First-principles data

A neutral copper-site vacancy (8-fold site) in hexagonal CaCu$_5$ [P6/mmm] (supercell size: 36 atoms, chemical potential limit: Ca-rich) was studied in PET-OMAD-S (machine-learned potential), where its formation energy equals 1.1 eV.

A neutral silver-site vacancy in cubic MgAg$_2$Al [Fm$\bar{3}$m] (32-atom supercell, elemental reference states) was studied in MACE-MPA-0 (machine-learned potential), where its formation energy equals 0.6 eV.

A (010) slab of orthorhombic PtNiGe$_2$ [Pmc2$_1$] (6.0 Å thin film) was studied in PBEsol, where its work function equals 4.8 eV.

A nanosheet of Al$_4$P$_3$N was studied in LDA (remark: doubtful: it includes the strain energy of another functional's geometry), where its energy of mixing from AlN and AlP as such sheets equals 104.9 meV/atom.

Within PBEsol, a neutral indium-on-aluminum antisite defect (site 3 of 3) in trigonal In$_3$Al$_3$P$_5$As [P3m1] (36-atom host supercell) is found to have a computed widest gap near the Fermi level of 0.811 eV and a computed gap between filled and empty levels of 0.811 eV.

Within PBEsol, a (11$\bar{2}$0) slab of rhombohedral Cd$_2$AsI [R3m] (4.5 Å thin film) is found to have a mean distance to the nearest neighbour of 2.608 Å, a distance between the film's outermost nuclei of 3.232 Å and a shortest distance between two atoms of 2.526 Å.

Within PBEsol, the (001) surface of theta-Al2O3 [C2/m] (5.5 Å film) is found to have a surface energy of 1.1 J/m². In experiments on Al2O3 (phase not stated), the mean surface energy is 0.905 J/m² (face).

A substitutional lanthanum impurity at the actinium site in cubic Ac$_2$ZnPb [Fm$\bar{3}$m] (1-in-16 replacement) was studied in PBEsol, where its substitution energy equals -0.1 eV.

Within SevenNet-l3i5 (machine-learned potential), a neutral chlorine-site vacancy (site 1 of 3) in monoclinic Na$_6$Cl$_5$Br [C2/m] (36-atom supercell, elemental reference states) is found to have a formation energy of 2.3 eV.

Within PBEsol, a (001) slab of monoclinic platinum diarsenide [C2/m] (22.1 Å thin film) is found to have a work function of 4.7 eV.

Within PBE+D3(BJ), triclinic AlIn$_5$P$_5$As [P1] is found to have a hole mass (harmonic mean over directions) of 0.192 m_e.

Within PBEsol, CuInTe2 [I-42d] (remark: doubtful: the gap is so narrow that the bands may be crossed or inverted) is found to have a computed smallest direct gap of 0.030 eV. In experiments on it, the band gap is 0.93 eV (polycrystal, 295 K, diffuse reflectance).

Within HSE06, the (11-20) surface of In3GaN4 [R3m] (5.2 Å film) is found to have a computed smallest direct gap of 1.425 eV.

Within revPBE, orthorhombic Ga$_3$As$_2$Sb [Imm2] (remark: doubtful: it includes the strain energy of another functional's geometry) is found to have a formation energy of -0.3 eV per atom.

The (10-10) surface of TaN [P-62m] (7.5 Å film) was studied in PBEsol, where its surface energy equals 3.0 J/m².

A (110) slab of tetragonal ScInN$_2$ [P4/mmm] (4.5 Å thin film) was studied in r2SCAN, where its computed band gap equals 0.3 eV.

Within MACE-MPA-0 (machine-learned potential), InScGa2O6 [R3] is found to have an elastic constant C44 of 69.89 GPa, a highest zone-centre vibration of the computed cell of 626.2 cm⁻¹, an energy of mixing from InGa3O6 and InSc3O6 in the R3 structure of 13.45 meV/atom, a Poisson's ratio (Hill average) of 0.319, a longitudinal speed of sound in a polycrystal of 6.845 km/s and a transverse speed of sound in a polycrystal of 3.531 km/s.

Within PBE0@PBE, a nanosheet of monoclinic In$_5$GaTe$_3$Se$_3$ [Cm] (number of layers: 2) is found to have a computed band gap of 2.2 eV.

Within r2SCAN+rVV10, WC-type NbN [P-6m2] (remark: doubtful) is found to have a density of states within about 0.4 eV of the Fermi level of 0.098 states/eV per atom.

Within PBE, Pb2SnS2Se [P3m1] is found to have a shear modulus (Hill average) of 21.82 GPa, a Young's modulus (Hill average) of 55.65 GPa, an elastic constant C11 of 76.52 GPa, an elastic constant C12 of 29.43 GPa and an elastic constant C13 of 27.85 GPa.

Within PBE, a (111) slab of cubic CeSn$_3$ [Pm$\bar{3}$m] (5.4 Å thin film) (remark: doubtful) is found to have a density of states within about 0.2 eV of the Fermi level of 1.974 states/eV per atom.

A substitutional manganese impurity at the nickel site in rhombohedral nickel carbide [R$\bar{3}$c] (1-in-24 replacement) was studied in PBEsol (remark: doubtful), where its largest spin moment on one atom equals 1.861 μB.

A (0001) slab of rhombohedral W$_2$Mo$_5$ [R$\bar{3}$m] (12.7 Å thin film) was studied in PBEsol, where its mean distance to the nearest neighbour equals 2.604 Å, its distance between the film's outermost nuclei equals 11.24 Å and its shortest distance between two atoms equals 2.460 Å.

Within LAK, germanium is found to have a volume of 24 Å³ per atom. As measured, it has a volume of 22.64 Å³/atom (298 K, diffraction).

Within PBE, the (001) surface of MoSi2-type Hf2Cu [I4/mmm] (11.2 Å film) is found to have a density of states within about 0.2 eV of the Fermi level of 1.811 states/eV per atom.

A (100) slab of chalcostibite copper antimony disulfide [Pnma] (12.0 Å thin film) was studied in r2SCAN, where its computed smallest direct gap equals 0.582 eV. Experimentally, bulk CuSbS2 (Pnma) has a smallest direct gap of 1.6 eV (300 K, optical absorption).

Within r2SCAN+rVV10, rhombohedral Ba$_3$Al$_3$SiGe$_2$ [R32] is found to have a computed band gap of 0.0 eV.

Within PBEsol, a (100) slab of tetragonal SnSi$_2$Ge$_3$ [I$\bar{4}$m2] (H-passivated thin film, t = 6.1 Å) is found to have a computed band gap of 1.0 eV.

Within LDA, TiSnSe4 [P2/m] is found to have a lowest optical phonon at the zone centre (negative if imaginary) of 53.26 cm⁻¹.

Within PBEsol, a (001) slab of rocksalt niobium monocarbide (17.8 Å thin film) is found to have a work function of 3.7 eV. When NbC (Fm-3m) is measured, the work function is 3.8 eV.

Within PET-OMat-S (machine-learned potential), orthorhombic RuIrNiCu [Pmm2] is found to have a formation energy of 0.1 eV per atom.

Within PET-OMat-S (machine-learned potential), a (100) slab of orthorhombic Mn$_2$InB$_2$ [Cmmm] (4.3 Å thin film) is found to have a surface energy of 2.2 J/m².